Formula	Space group	Case	Functional	Remark	Theoretical band gap [eV]	expt.
SrTa2O6	P-31m	-	B1WC	-	5.90	SrTa2O6 (Pnma): band gap = 4.4 eV (powder, diffuse-reflection absorption spectroscopy)
calcium manganese chloride (CaMnCl₄)	P2/m, No. 10	nanosheet, 1L	rVV10	-	2.02	-
MgCd2Hg2Te5	Imm2	-	HSE12s	-	1.13	-
Zr-Co-Ga compound Zr₂CoGa₃	P6₃/mmc, No. 194	(101̄0)-oriented surface, 13.5 Å slab	HSE	-	0.00	-
Ti-In compound Ti₂In₃	P4/m, No. 83	-	HSE	-	0.00	-
Sr-Cu-Al compound Sr₄Cu₂Al₃	C2/m, No. 12	(010)-oriented surface, 6.0 Å slab	optPBE-vdW	-	0.00	-
SiTe	Cmc2₁, No. 36	nanosheet, 1L	HSE06+D3	-	1.18	bulk SiTe (amorphous): optical gap = 1.24 eV (mobility edge to mobility edge transition, pump-probe reflectivity)
Zr-Pd-Zn compound Zr₃PdZn₂	P4/mmm, No. 123	(101)-oriented surface, 12.5 Å slab	HSE	-	0.00	-
Sc6Cu4AlIn	I4/mmm	-	GGA-PBEsol	-	0.00	-
scandium aluminum germanide (Sc₂Al₃Ge₂)	C2/m, No. 12	(100)-oriented surface, 14.4 Å slab	HSE	-	0.00	-
Rb2TlP	Amm2	-	r²SCAN	-	0.48	-
Rb2NaZrOF5	I4mm	(100) surface, 12.3 Å film	GGA-PBEsol	-	4.53	-
Pd-Ni compound Pd₂Ni	I4/mmm, No. 139	(100)-oriented surface, 5.4 Å slab	HSEsol	-	0.00	-
Ga₃AlP₃Sb(112̄0) surface	R3m, No. 160	6.0 Å slab	r2SCAN+D4	-	0.47	-
chromium cobalt boride (CrCoB)	Fmmm, No. 69	(110)-oriented surface, 7.1 Å slab	GGA-PBEsol	doubtful	0.00	-
La₆P₅S	C2/m, No. 12	-	GGA-PBEsol	-	0.00	-
rubidium lithium telluride (RbLiTe)	P4/nmm, No. 129	-	DFT-LDA	-	2.33	-
Sc-Pd-Al compound Sc₅Pd₄Al	P4/mmm, No. 123	(110)-oriented surface, 4.6 Å slab	r²SCAN	-	0.00	-
ordered AlP₀.₅As₀.₅(112̄0) surface	P6̄m2, No. 187	9.1 Å slab	r²SCAN	-	1.39	-
Pd4NiAl5	P4/mmm	(110) surface, 6.3 Å film	GGA-PBEsol	-	0.00	-
Ca-Y-In compound Ca₄YIn₅	P4/mmm, No. 123	(110)-oriented surface, 5.4 Å slab	HSE	-	0.00	-
Mg3HfZr2Ni3	Amm2	-	r2SCAN+rVV10	-	0.00	-
lanthanum copper tin antimonide (LaCu₂SnSb)	-	(110) thin film, film thickness ca. 9 Å, Miller indices {100} referred to the underlying tetragonal lattice	r²SCAN	-	0.00	-
barium palladium telluride (BaPdTe)	Fdd2, No. 43	-	PBE0	-	1.70	-